MgGeN2 in R3m was studied in MACE-MPA-0 (machine-learned potential) (remark: without LO-TO splitting), where its highest-frequency Γ mode without LO–TO splitting equals 783 cm-1. BaTiO3 in Amm2 (-0.75% uniaxial strain along [001]) was studied in rigid-ion Morse (force field) (remark: doubtful), where its volume per atom equals 13 Å3/atom. When unstrained BaTiO3 (Amm2) is measured, the volume is 12.87 Å³/atom (diffraction). Within SevenNet-0+D3(BJ) (machine-learned potential), CdI2-type HfSe₂ (+0.75% biaxial strain in the (0001) plane) is found to have an E_strained − E_unstrained of 1.020 meV/atom and an average in-plane stress (tensile positive) of 0.896 GPa. Within PET-MAD-S 1.6 (machine-learned potential), GeSi₃ in P3m1, No. 156 (remark: without LO-TO splitting) is found to have a highest-frequency Γ mode without LO–TO splitting of 495 cm-1. In the lab, Si0.75Ge0.25 (diamond-type random alloy, Fd-3m) shows a highest zone-centre phonon of 502 cm⁻¹ (film, 300 K, Raman scattering). 2H-BaMnO₃ in P6₃/mmc, No. 194 was studied in PBEsol (remark: not the ground state), where its net magnetic moment μ equals 0.6 μB/atom. Within r2SCANh, Ga₂AlSb₃ in P3m1, No. 156 (P3m1 order with 33% unlike pairs) is found to have a calculated minimum direct energy gap of 0.750 eV. Within PBEsol, Pd₈GeSi₇ in Cm, No. 8 (on the lattice of Ni8GeSi7) is found to have a near-Fermi-level density of states (DOS, window half-width ≈ 0.4 eV) of 0.209 states/eV per atom. Within SCAN, hexagonal Mg2Ni in P6222 (-0.75% biaxial strain in the (10-10) plane) is found to have a calculated band gap of 0.0 eV.